DFT results

Zn₂BaCTe in P3m1, trigonal by PET-MAD-S 1.6 (machine-learned potential) => elastic modulus C44 33.82 GPa, VRH Poisson's ratio 0.289, polycrystalline longitudinal elastic wave velocity vl 3.905 km/s, S-wave velocity of the polycrystalline material 2.127 km/s, θD^el 251.4 K
CsCl-type GaRu by DFT (PBE) => elastic modulus C44 110.1 GPa, VRH Poisson's ratio 0.304, polycrystalline longitudinal elastic wave velocity vl 5.636 km/s, S-wave velocity of the polycrystalline material 2.989 km/s, θD^el 413.7 K
In₂BiLaO₆ in P3̄m1, trigonal by MACE-MPA-0 (machine-learned potential) => elastic modulus C44 57.46 GPa, VRH Poisson's ratio 0.340, polycrystalline longitudinal elastic wave velocity vl 5.149 km/s, S-wave velocity of the polycrystalline material 2.535 km/s, θD^el 337.2 K
In in I4/mmm, tetragonal by DFT (PBEsol) => elastic modulus C44 7.79 GPa; vs experiment: C44 = 6.51 GPa (tetragonal, single crystal)
B2 VMn by DFT-LDA => elastic modulus C44 95.50 GPa, VRH Poisson's ratio 0.303, polycrystalline longitudinal elastic wave velocity vl 7.643 km/s, S-wave velocity of the polycrystalline material 4.065 km/s, θD^el 605.0 K
AlIn₂P₂As in I4̄m2, tetragonal by MACE-MPA-0 (machine-learned potential) => elastic modulus C44 41.45 GPa
LaNaAsI in P4/mmm, tetragonal by DFT-LDA => elastic modulus C44 13.07 GPa, VRH Poisson's ratio 0.272, polycrystalline longitudinal elastic wave velocity vl 3.939 km/s, S-wave velocity of the polycrystalline material 2.205 km/s, θD^el 237.0 K
Sn₂GePb in P4̄m2, tetragonal by PET-MAD-S 1.6 (machine-learned potential) => elastic modulus C44 23.97 GPa, VRH Poisson's ratio 0.314, polycrystalline longitudinal elastic wave velocity vl 3.254 km/s, S-wave velocity of the polycrystalline material 1.694 km/s, θD^el 174.8 K
InBi₂N₃ in P3̄m1, trigonal by PET-OMat-S (machine-learned potential) => elastic modulus C44 59.48 GPa, VRH Poisson's ratio 0.328, polycrystalline longitudinal elastic wave velocity vl 4.525 km/s, S-wave velocity of the polycrystalline material 2.291 km/s, θD^el 305.6 K
rhombohedral BN by GFN1-xTB (tight binding) => elastic modulus C44 0.45 GPa
Ba2HfNbO6 in P4/mmm by SevenNet-0 (machine-learned potential) => elastic modulus C44 67.84 GPa
alpha-Cr by DFT (PBE) => elastic modulus C44 102.2 GPa, VRH Poisson's ratio 0.288, polycrystalline longitudinal elastic wave velocity vl 7.582 km/s, S-wave velocity of the polycrystalline material 4.133 km/s, θD^el 607.3 K; vs experiment: C44 = 100 GPa (bcc, single crystal, 300 K, adiabatic), Poisson's ratio = 0.21 (isotropic), longitudinal speed of sound = 6.5 km/s (298 K), transverse speed of sound = 4 km/s (at 293 K), Debye temperature = 630 K (low-temperature value)
Cd6S3Se2Te in P3m1 by MACE-MPA-0 (machine-learned potential) => elastic modulus C44 11.78 GPa, VRH Poisson's ratio 0.357, polycrystalline longitudinal elastic wave velocity vl 3.477 km/s, S-wave velocity of the polycrystalline material 1.639 km/s, θD^el 178.2 K
Mg2CdZnO4 in P4/mmm by DFT (PBEsol) => elastic modulus C44 86.46 GPa
AlIn₂NAs₂ in P3m1, trigonal by MACE-MPA-0 (machine-learned potential) => elastic modulus C44 21.78 GPa
Sc4GaN5 in R-3m by PET-OMAD-S (machine-learned potential) => elastic modulus C44 98.43 GPa, VRH Poisson's ratio 0.243, polycrystalline longitudinal elastic wave velocity vl 8.470 km/s, S-wave velocity of the polycrystalline material 4.936 km/s, θD^el 737.9 K